First-principles data

We ran GGA-PBEsol on RuVO4 (Cmmm) and found that its volume per atom is 10.0 A^3/atom.

We ran PBE+D3(BJ) on ε-InSe and found that its volume per atom is 29.0 A^3/atom.

When TaSnS4 (P2/m) is calculated with PBE+D3(BJ), the volume per atom is 21.3 A^3/atom.

When Al2NaKTe4 (I422) is calculated with r²SCAN, the volume per atom is 31.2 A^3/atom.

We ran SevenNet-l3i5 (machine-learned potential) on Zn2Cd2Mg2SO5 (Cm) and found that its volume per atom is 15.1 A^3/atom.

When AlInS3 (R32) is calculated with PET-OMAD-S (machine-learned potential), the volume per atom is 19.5 A^3/atom.

When cubic HgCsCl3 (Pm-3m) is calculated with PET-OMat-S (machine-learned potential), the volume per atom is 31.5 A^3/atom. Experimentally, HgCsCl3 (Pm-3m) has a volume of 32.20 Å³/atom (diffraction).

We ran SevenNet-0 (machine-learned potential) on alpha-cristobalite GeO2 and found that its volume per atom is 15.8 A^3/atom. When GeO2 (P42/mnm) is measured, the volume is 9.22 Å³/atom (diffraction).